First-principles data

[r2SCAN] Y3Ge7 (Cmmm), +2.4% biaxial strain in the (001) plane: volume = 21 Å³ per atom
[PET-OMat-S+D3(BJ) (machine-learned potential)] C₆H₁₀Cl₄N₄Ni (P1̄, No. 2): volume = 12 Å³ per atom
[PBEsol] cubic TiS2 (Fd-3m), +1% biaxial strain in the (110) plane: volume = 19 Å³ per atom [expt.: unstrained TiS2 (C2/m): volume 39.12 Å³/atom (diffraction)]
[r²SCAN+D3(BJ)-ATM] C₁₃H₁₀N₄Te₅ (C2, No. 5): volume = 15 Å³ per atom
[SOGGA] Ta3Cr7FeAl (P3m1): volume = 13 Å³ per atom
[PET-OMat-S+D3(BJ) (machine-learned potential)] C₁₀F₈ (P2₁/c, No. 14), +1.6% uniaxial strain along [010]: volume = 13 Å³ per atom [expt.: unstrained C10F8 (P21/c): volume 11.76 Å³/atom (100 K, diffraction)]
[PET-OMAD-S (machine-learned potential)] Hf3Zr3PdSb2 (P-62m): volume = 21 Å³ per atom
[PBEsol] Ir₃Zn₄ (R3̄m, No. 166): volume = 15 Å³ per atom